{"compound": "SrAl2HfO6", "space_group": "P-3m1", "method": "DFT-PBE", "unit-cell parameter a [Å]": 3.506, "c [Å]": 11.53, "density [g cm⁻³]": 5.629, "average nearest-neighbor distance ⟨d_NN⟩ [Å]": 1.935}
{"compound": "ruthenium (Ru)", "space_group": "Im-3m", "method": "DFT-PBEsol", "density [g cm⁻³]": 12.22, "average nearest-neighbor distance ⟨d_NN⟩ [Å]": 2.613, "unit-cell parameter a [Å]": 3.017, "shortest interatomic distance involving Ru [Å]": 2.613, "experiment": "Ru (hexagonal, P63/mmc): density = 12.45 g/cm³"}
{"compound": "platinum(II) sulfide (PtS)", "system": "freestanding sheet", "method": "r2SCAN+rVV10", "work function φ [eV]": 5.50}
{"compound": "Ni2Cu3", "space_group": "C2/m", "system": "biaxially strained by -2% in the (001) plane", "method": "MACE-MPA-0 (machine-learned potential)", "atomic volume [Å3/atom]": 11.3}
{"compound": "SrPd2PAs", "space_group": "P4mm", "method": "DFT-PBE", "E_f [eV per atom]": -0.78}
{"compound": "zinc-blende NbN", "space_group": "F-43m", "method": "DFT-PBEsol", "density [g cm⁻³]": 6.756, "average nearest-neighbor distance ⟨d_NN⟩ [Å]": 2.044, "unit-cell parameter a [Å]": 4.719, "shortest interatomic distance involving Nb [Å]": 2.044, "experiment": "NbN (fcc, Fm-3m): density = 8.4 g/cm³ (298 K)"}
{"compound": "TaVN2", "space_group": "P-6m2", "system": "P-6m2-type order, 100% pairs of dissimilar atoms", "method": "DFT-r2SCAN", "atomic volume [Å3/atom]": 11.4}
{"compound": "HfMoO5", "space_group": "C2/m", "system": "-1.6% uniaxial strain along [100]", "method": "DFT-PBEsol", "E_strain [meV atom⁻¹]": 2.179}
{"compound": "TaWRu3Co3", "space_group": "P4mm", "system": "+1.5% biaxial strain in the (001) plane", "method": "DFT-r2SCAN", "atomic volume [Å3/atom]": 13.2}
{"compound": "RuCoGeSi", "space_group": "P4mm", "method": "DFT-PBEsol", "ρλ product along [001] [10⁻¹⁶ Ω m²]": 21.84}
{"compound": "Cs4CuMnF8", "space_group": "I4/mcm", "method": "PBE+U", "max. atomic spin moment m_s [μ_B]": 4.680}
{"compound": "TaW2Mo3", "space_group": "Pm", "system": "+1.5% uniaxial strain along [100]", "method": "DFT (LDA)", "density of states within about 0.2 eV of the Fermi energy [states/eV per atom]": 0.456}
{"compound": "Ga2AlAs3", "space_group": "Imm2", "method": "DFT-PBE", "lowest zone-centre optic mode frequency (negative when imaginary) [cm⁻¹]": 75.96}
{"compound": "half-Heusler zirconium nickel tin", "system": "biaxially strained by -2% in the (001) plane", "method": "DFT-PBEsol", "density [g cm⁻³]": 8.207, "average nearest-neighbor distance ⟨d_NN⟩ [Å]": 2.604, "minimum first-shell distance around Sn [Å]": 2.604, "longest Sn–neighbour distance in the first coordination sphere [Å]": 2.604, "out-of-plane strain ε_⊥ for the (001) orientation [%]": 1.212, "experiment": "unstrained ZrNiSn (MgAgAs type, F-43m): density = 7.81 g/cm³ (X-ray density, X-ray powder diffraction)"}
{"compound": "Ba2ZrTiO6", "space_group": "P4/mmm", "method": "DFT-PBE", "stiffness matrix element C33 [GPa]": 286.6, "stiffness matrix element C44 [GPa]": 97.91}
{"compound": "BaSnF4", "space_group": "P4/nmm", "system": "+1% uniaxial strain along [110]", "method": "PBE+D3(BJ)", "ε_s": 37.0}
{"compound": "Cu3FeSb2", "space_group": "P4mm", "method": "MACE-MPA-0 (machine-learned potential)", "E_f [eV per atom]": 0.12}
{"compound": "Li2InGaO4", "space_group": "P-6m2", "method": "DFT-PBE", "density [g cm⁻³]": 4.346, "average nearest-neighbor distance ⟨d_NN⟩ [Å]": 1.863, "unit-cell parameter a [Å]": 3.181, "c [Å]": 22.89, "average distance from the Li site to its 2 nearest neighbors [Å]": 1.773}
{"compound": "CuAu-ordered silver indium selenide", "method": "MACE-MPA-0+D3(BJ) (machine-learned potential)", "isotropic shear modulus μ (Hill approximation) [GPa]": 8.45, "modulus of elasticity (Hill average) [GPa]": 23.93, "stiffness matrix element C11 [GPa]": 64.75, "stiffness matrix element C12 [GPa]": 29.72, "stiffness matrix element C13 [GPa]": 44.25, "stiffness matrix element C33 [GPa]": 60.75}
{"compound": "rhombohedral tungsten disulfide", "system": "uniaxial strain ε = -0.8% along [11-20]", "method": "PBE+D3(BJ)", "average lateral strain [%]": 0.163}
{"compound": "Mg5S2Se3", "space_group": "I-4m2", "method": "DFT-PBE", "bulk modulus [GPa]": 49}
{"compound": "GaAl", "space_group": "Cmmm", "method": "DFT-PBEsol", "atomic volume [Å3/atom]": 16.9}
{"compound": "HfSnSiGeO8", "space_group": "I-4m2", "method": "mBJ", "directional harmonic mean hole mass ⟨1/m_h*⟩⁻¹ [m_0]": 2.857}
{"compound": "Na2PF", "space_group": "P3", "system": "uniaxial strain ε = +0.75% along [0001]", "method": "AM05", "density of states within about 0.4 eV of the Fermi energy [states/eV per atom]": 0.390}
{"compound": "2H-zinc sulfide", "system": "uniaxial strain ε = -3% along [11-20]", "method": "DFT-PBEsol", "remark": "without LO-TO splitting", "ω_max(Γ) [cm⁻¹]": 340, "experiment": "unstrained ZnS (F-43m): highest zone-centre phonon = 277 cm⁻¹ (Raman scattering at room temperature)"}
{"compound": "ReMoSe4", "space_group": "P21/m", "method": "PBE+D3(BJ)", "density of states within about 0.4 eV of the Fermi energy [states/eV per atom]": 0.337}
{"compound": "Hf2ZrTiO8", "space_group": "Cmm2", "system": "-2% uniaxial strain along [100]", "method": "MS2", "calculated E_g (direct) [eV]": 2.917}
{"compound": "defect chalcopyrite CdAl2Se4", "space_group": "I-4", "system": "+0.8% biaxial strain in the (001) plane", "method": "SevenNet-0 (machine-learned potential)", "atomic volume [Å3/atom]": 27.1, "experiment": "unstrained CdAl2Se4 (I-4): volume = 25.20 Å³/atom (diffraction)"}
{"compound": "Co2PdNi2", "space_group": "R-3m", "system": "at 10 gigapascals", "method": "DFT-PBEsol", "atomic volume [Å3/atom]": 11.0}
{"compound": "Cd3Hf2SnO9", "space_group": "P3m1", "method": "HSE06@PBE", "calculated E_g (direct) [eV]": 1.898}
{"compound": "HgZnTe2", "space_group": "P3m1", "system": "+1% uniaxial strain along [0001]", "method": "Stillinger-Weber (force field)", "atomic volume [Å3/atom]": 31.0}
{"compound": "Zr3TiN4", "space_group": "P4/mmm", "system": "+1.5% biaxial strain in the (001) plane", "method": "PET-MAD-S 1.6 (machine-learned potential)", "lowest zone-centre optic mode frequency (negative when imaginary) [cm⁻¹]": 120.0}